According to DFT-r2SCAN, Ti4GaC3 MAX phase has a formation energy from the elements of -0.94 eV/atom.

According to DFT-r2SCAN, InTaSe2 (P-6m2) has a formation energy from the elements of -0.75 eV/atom.

At the G0W0 with spin-orbit coupling level, Zn5In2Te8 (I-4m2) shows a theoretical energy gap of 1.51 eV.

At the DFT-r2SCAN level, BaSrInSbO6 (F-43m) shows a bulk modulus K of 153 GPa.

At the the RPA on formation and cohesion (on r2SCAN's orbitals) level, ScZnAl (Immm) shows a RPA cohesive energy of 3.18 eV/atom and an E_f (RPA) of -0.422 eV/atom.

According to DFT-r2SCAN, CaGaN (P4/nmm) has a formation energy from the elements of -0.86 eV/atom.

According to r2SCAN+U, Mn(SeO3)2 (P21/c) has a formation energy from the elements of -1.21 eV/atom.

At the r2SCAN+rVV10 level, the (0001) surface of BaCaNI (R-3m) shows an E_surf of 0.54 J/m^2.

According to r2SCAN+U, BaTi6O13 (P-1) has a formation energy from the elements of -3.34 eV/atom.

According to DFT-HSE06, Na8Si7O18 (R-3m) has a theoretical energy gap of 6.50 eV.

According to DFT-HSE06, NdMgAsO (P4/nmm) (remark: 4f levels left out) has a theoretical direct band gap of 1.89 eV.

According to r2SCAN+rVV10, Sn3Te2S (P-3m1) has a mass density of 6.15 g/cc, a decomposition energy (negative if stable) of 48 meV per atom, an atomization energy per atom of 3.39 eV/atom and an electronic density of states at the Fermi level N(EF) of 0.01 per eV per atom.

According to DFT-r2SCAN, the (110) surface of MgRhSb (F-43m) has an E_vac − EF of 4.17 eV.

At the DFT-HSE06 level, LiBC (P63/mmc) shows a formation energy from the elements of -0.41 eV/atom.

According to DFT-r2SCAN, NaSCN (Pnma) has a bulk modulus K of 17 GPa.

According to AFQMC on cohesion (against r2SCAN), Be2GeSiP4 (I-4) has a cohesive energy correction ΔE_coh from AFQMC of 0.05 eV/atom.

At the r2SCAN+DMFT at 600 K with a fixed double counting level, Fe5Co24 (I-43m) shows a magnetic-ion PDOS normalized to the total DOS at the poorer DMFT gap edge (0 when the gap is absent or determined by a wide band) of 0.00 % and a mean persistent Fe moment (DMFT) of 2.29 Bohr magnetons.

According to DFT-r2SCAN, Sr2Mg2P3 (C2/m) has a cell volume per atom of 24.1 Å³/atom.

According to DFT-HSE06, Rb2GeS3 (C2/m) has a theoretical direct band gap of 3.49 eV.

At the DFT-r2SCAN level, the (105) surface of CaNi2As2 (I4/mmm) (no spin) shows an E_surf of 0.75 J/m^2.

At the DFT-r2SCAN level, the (110) surface of Dy4NiIn (F-43m) (no spin) shows an E_surf of 1.20 J/m^2.

At the DFT-r2SCAN level, LiH2PO4 (Pna21) shows a bulk modulus K of 34 GPa.

At the r2SCAN+U level, A-site-ordered perovskite SrCu3Sn4O12 shows a maximum local magnetic moment of 0.70 Bohr magnetons, a spontaneous magnetization of 0.153 T and an E(lowest non-FM order) − E(FM) of 1 meV per magnetic atom.

At the DFT-r2SCAN level, CaCu3Pt4O12 (Im-3) shows a cell volume per atom of 10.6 Å³/atom. In the lab, it shows a volume of 10.50 Å³/atom (diffraction).